Calculated properties

GdCuAl [P-62m] by r2SCAN meta-GGA => shear modulus G 49 GPa, elastic modulus (E) 122 GPa
AlK5Se4 [P-42m, tetragonal] by HSE06 hybrid DFT => ΔE_f -1.16 eV per atom
LuFe4Hf3O12 [P1] by r²SCAN+U => ΔE_f -2.83 eV per atom
BrF5 [I4, tetragonal] by r²SCAN+rVV10 => mass per unit volume 3.51 g/cm3, energy above the lowest-energy combination of other phases 10 meV/atom, energy of cohesion 2.01 eV per atom [measured: BrF5 (Cmc21): density = 3.09 g/cm³ (212 K)]
ScRbS2 [R-3m, rhombohedral] by r2SCAN meta-GGA => shear modulus G 32.8 GPa, elastic modulus (E) 81 GPa
ScCu2LuS4 [P2/m, monoclinic] by HSEsol => cell volume per atom 18.7 Å³ per atom
FeCsO3 [P-1, triclinic] by r²SCAN+U => ΔE_f -1.41 eV per atom
CuK3O3 [P-62m, hexagonal] by a learned potential, on a structure that the potential relaxed and DFT didn't => volume after relaxation with a machine-learning interatomic potential instead of DFT 17.90 Å³ per atom, MLFF formation energy E_form of the MLFF-optimised structure without DFT re-optimisation -1.112 eV per atom, energy relative to competing phases from a machine-learning potential, on a geometry optimized with the potential but not with DFT 117 meV/atom
Ti3ScO6 [I213, cubic] by r²SCAN+U+rVV10 => mass per unit volume 4.23 g/cm3, energy above the lowest-energy combination of other phases 18 meV/atom
ZnCo2GeSi [P3m1, trigonal] by r2SCAN meta-GGA => net magnetic moment μ 0.00 μB/atom
Zr5Ge3Si [P63/mcm] by r2SCAN meta-GGA => H2 uptake by weight in the first reaction step 0.07 %
NiTa2B2 [P4/mbm, tetragonal] by DFT (PBE) => mass per unit volume 13.01 g/cm3, energy above the lowest-energy combination of other phases 58 meV/atom, energy of cohesion 7.35 eV per atom, density of states at the Fermi level 0.52 per eV per atom
delafossite-type NbCuN2 by the RPA on formation and cohesion (on PBEsol's orbitals) => ΔE_f^RPA -0.39 eV per atom
PtK2Cl4 [P4/mmm, tetragonal] by r²SCAN+rVV10 => cell volume per atom 27.9 Å³ per atom [measured: volume = 29.23 Å³/atom (diffraction)]
HgRbCs2F5 [Cmmm, orthorhombic] by HSE06 hybrid DFT => computed direct band gap 3.66 eV
Au5MnY3 [R-3, rhombohedral] by DFT (PBE) => cell volume per atom 21.4 Å³ per atom [measured: volume = 20.97 Å³/atom (293 K, diffraction)]
Lu3GaO6 [Cmc21] by DFT-LDA (remark: without LO-TO splitting) => highest Γ-point phonon frequency 685 cm-1
PbHgSr [P63/mmc, hexagonal] by r2SCAN meta-GGA => mass per unit volume 8.55 g/cm3, energy above the lowest-energy combination of other phases 46 meV/atom, energy of cohesion 2.24 eV per atom, density of states at the Fermi level 0.14 per eV per atom
ZnNi2Ti [Fm-3m, cubic] by r2SCAN meta-GGA => shear modulus G 60.1 GPa, elastic modulus (E) 162 GPa
Li2CuTiO4 [I-4m2] by r2SCAN meta-GGA => net magnetic moment μ 0.00 μB/atom
CsFeH3 [P63/mmc] by r2SCAN meta-GGA => ΔE_f -0.10 eV per atom
MnRuO4 [Cmmm] by r²SCAN+U => mass per unit volume 6.07 g/cm3, energy above the lowest-energy combination of other phases 9 meV/atom, density of states at the Fermi level 0.26 per eV per atom
SnCdSeBr2 [Pnma, orthorhombic] by HSE06 hybrid DFT => computed band gap 2.14 eV
AuMgAs [P63mc, hexagonal] by r2SCAN meta-GGA => net magnetic moment μ 0.00 μB/atom
Ga4VTi3 [P4/mmm, tetragonal] by DFT (PBE) => cell volume per atom 15.3 Å³ per atom
CaO2 [C2/c, monoclinic] by r2SCAN meta-GGA => ε_∞ (r2SCAN) 3.19
EuSO4 [Cmcm] by DFT (PBE) => cell volume per atom 16.3 Å³ per atom
Be2Ni7Y3 [R-3m, rhombohedral] by DFT (PBEsol) => net magnetic moment μ 0.00 μB/atom
half-Heusler PtTiGe [F-43m, cubic] by r2SCAN meta-GGA => ΔE_f -0.97 eV per atom
Ta2HfUC4 [R-3m, rhombohedral] by r2SCAN meta-GGA => ΔE_f -0.77 eV per atom
AlNi2Y2 [Immm, orthorhombic] by r²SCAN+rVV10 => ΔE_f -0.51 eV per atom
CoK3O4 [I-42m, tetragonal] by r²SCAN+rVV10 => mass per unit volume 2.86 g/cm3, energy above the lowest-energy combination of other phases 76 meV/atom, energy of cohesion 3.78 eV per atom